{"compound": "Li2ZrMoO4", "space_group": "P-6m2", "method": "PBE", "density of states within about 0.2 eV of the Fermi level [states/eV per atom]": 0.640}
{"compound": "Pt3Al3BC", "space_group": "Amm2, orthorhombic", "system": "in the Pt3Ga3BC lattice", "method": "PBE", "density of states within about 0.2 eV of the Fermi level [states/eV per atom]": 0.384}
{"compound": "SnCdTe2", "space_group": "R-3m, rhombohedral", "method": "optB86b-vdW", "density of states within about 0.2 eV of the Fermi level [states/eV per atom]": 0.273, "mean Fermi velocity [10⁵ m/s]": 6.282}
{"compound": "TaMoSe4", "system": "two-dimensional crystal", "method": "PBE", "density of states within about 0.2 eV of the Fermi level [states/eV per atom]": 0.577}
{"compound": "RbPdIn", "space_group": "F-43m, cubic", "system": "1.5 GPa", "method": "PBEsol", "density of states within about 0.2 eV of the Fermi level [states/eV per atom]": 0.518, "mean Fermi velocity [10⁵ m/s]": 4.506}
{"compound": "Pb2FeTaO6", "space_group": "P4/mmm, tetragonal", "system": "[110], [001] shear strain component = +5.4%", "method": "PBEsol", "remark": "not the ground state", "density of states within about 0.2 eV of the Fermi level [states/eV per atom]": 0.305, "spin polarisation near the Fermi level [%]": -45.57, "largest spin moment on one atom [μB]": 3.252, "energy relative to the unstrained cell [meV/atom]": 8.270, "shear stress [GPa]": 4.003, "observed": "unstrained Pb2FeTaO6 (alloy, R3m): ordered moment 3.08 μB (for Fe, 10 K, neutron powder diffraction)"}
{"compound": "Ti2NbRu4Al", "space_group": "R-3m", "system": "-0.8% biaxial strain in the (11-20) plane", "method": "PBE", "density of states within about 0.2 eV of the Fermi level [states/eV per atom]": 0.189, "energy relative to the unstrained cell [meV/atom]": 2.608, "mean in-plane stress, positive in tension [GPa]": -3.214}
{"compound": "HfZrNb2N4", "space_group": "Pmm2, orthorhombic", "system": "+2% equibiaxial strain in (001)", "method": "LDA", "density of states within about 0.2 eV of the Fermi level [states/eV per atom]": 0.436}